First-principles data

Formula	Symmetry	Case	Functional	Remark	Result	expt.
AlCs₂H₅	P4/mmm	-	HSE06	-	ρ 3.117 g/cm3; mean nearest-neighbour (NN) spacing 2.080 Å; a-axis length 6.396 Å; unit cell dimension c 3.879 Å; avg. 1NN shell distance (H site) 1.800 Å	-
NaC₂O₂	C2/m	-	r2SCAN	-	compression modulus 34 GPa	-
CsAuC2	P4/mmm	-	PBEsol+D3(BJ)	-	E_f 0.36 eV per atom	-
HgCs₂Te₂	I4/mmm	-	r2SCAN+D3(BJ)	-	hole effective mass (harmonic mean over directions) 0.925 m₀; median optical excitation energy 4.907 eV	-
TaHfCN	Pmma	-	OFR2	-	V/N 11.3 Å^3/atom	-
InGa2AlP4	P-42m	-	PBEsol	without LO-TO splitting	highest optical phonon frequency at Γ 420 cm-1	-
In₄Pd₃Ni	Im-3m	-	PET-OMAD-S (machine-learned potential)	-	G_VRH 36.17 GPa; E_Hill 99.22 GPa; highest Γ-point phonon frequency of the simulation cell 189.8 cm-1; ΔH_mix relative to PdIn (Pm-3m) and NiIn (Pm-3m) 16.93 meV atom⁻¹; νH 0.372; polycrystalline P-wave velocity 4.119 km/s	-
Ba₂Zn₂SiPb	P-6m2	-	vdW-DF	-	DOS near EF (about ±0.2 eV) 0.241 states/eV per atom; G_VRH 21.80 GPa; E_Hill 53.41 GPa; single-crystal elastic constant C11 66.00 GPa; single-crystal elastic constant C12 17.53 GPa; single-crystal elastic constant C13 19.82 GPa	-
Pd₆Ge₂Si	P-6	-	HSE06	-	computed band gap Eg 0.00 eV	-
Al₂CuRh₂	P3m1	-	HSE06	-	computed band gap Eg 0.00 eV	-
KGeSb	P3m1	-	HSE06	-	computed band gap Eg 0.51 eV	-
In₂CS	I-42d	-	PBEsol	-	V/N 20.4 Å^3/atom	-
CsSbTeO₆	P312	-	r2SCAN	-	wavenumber of the lowest-lying optical phonon at the Brillouin zone centre (negative if imaginary) 53.61 cm-1; relative permittivity εr (electronic contribution, averaged over directions) 2.878; n_avg (long-wavelength limit, mean over directions) 1.697; birefringence Δn (ne − no) -0.193	-
Al₄InNAs₄	R3m	with the lattice vectors of InGa₄NAs₄	PBEsol	without LO-TO splitting	highest optical phonon frequency at Γ 681 cm-1	-
AuCa₂	Cmce	uniaxially strained by -1% along [100]	HISS	-	DOS near EF (about ±0.2 eV) 0.599 states/eV per atom	-
Sn₂Ge₉C	P3m1	-	SevenNet-0 (machine-learned potential)	doubtful: it relaxed to a cell whose proportions differ from the given one's by over 8%	V/N 23.3 Å^3/atom	-
RhCoIr₂Ba₂B₄	C222	-	HSE06	-	DOS near EF (about ±0.2 eV) 0.143 states/eV per atom	-
Sb₄AlNAs₄	I-4	ε = +1% along [110], all other strain components zero	r2SCAN	-	computed band gap Eg 0.00 eV	-
Ti2MoNi	P4/mmm	-	LDA	doubtful	mean magnitude of the group velocity on the Fermi surface 2.791 10⁵ m/s	-
NbN	P-62m	-	LDA	-	V/N 11.3 Å^3/atom	NbN (Fm-3m): volume = 10.47 Å³/atom (diffraction)
In₄PSb₃	P3m1	-	SevenNet-0 (machine-learned potential)	-	single-crystal elastic constant C44 11.38 GPa; νH 0.358; calculated Vickers hardness (empirical relation) 1.778 GPa; polycrystalline P-wave velocity 3.189 km/s; shear sound speed (polycrystalline) 1.501 km/s; Debye characteristic temperature from elastic data 155.3 K	-
InRhBr₆	C2	-	LDA	-	wavenumber of the lowest-lying optical phonon at the Brillouin zone centre (negative if imaginary) 54.38 cm-1	-
TaCsOI₃Br	P1	-	rVV10	-	computed band gap Eg 0.88 eV	-
Cd₃HgS₃Se	R3m	with the lattice vectors of HgZn₃S₃Se	PET-OMAD-S (machine-learned potential)	-	wavenumber of the lowest-lying optical phonon at the Brillouin zone centre (negative if imaginary) -33.30 cm-1	-
BiIn₄CaSb	Cm	-	HSE12	doubtful: it relaxed to a cell whose proportions differ from the given one's by over 8%	DOS near EF (about ±0.4 eV) 0.400 states/eV per atom; ΔH_mix relative to CaIn₄Bi₂ (C2/m) and CaIn₄Sb₂ (C2/m) 2.169 meV atom⁻¹	-
Zr₄S₅Se₃	Cm	-	HISS+SOC	-	computed band gap Eg 1.07 eV	-
PtSSe	C2/m	(100)-plane biaxial strain: +2.4%, cell clamped out of plane	HSE06+D3(BJ)	-	computed band gap Eg 0.96 eV	-
Ag₂KCsO₄	C2	-	PBEsol	-	V/N 22.4 Å^3/atom	-
Cu₃NaS₂	P-3m1	-	r2SCAN	-	V/N 20.6 Å^3/atom	-
Li₂CsCl₂I	P2₁/m	-	r2SCAN	-	static εr 6.0	-
Ga₃InP₂Sb₂	Amm2	-	TPSS	doubtful: it includes the strain energy of another functional's geometry	E_f -0.15 eV per atom	-
InZnPdBa	R3m	-	r2SCAN	-	V/N 26.9 Å^3/atom	-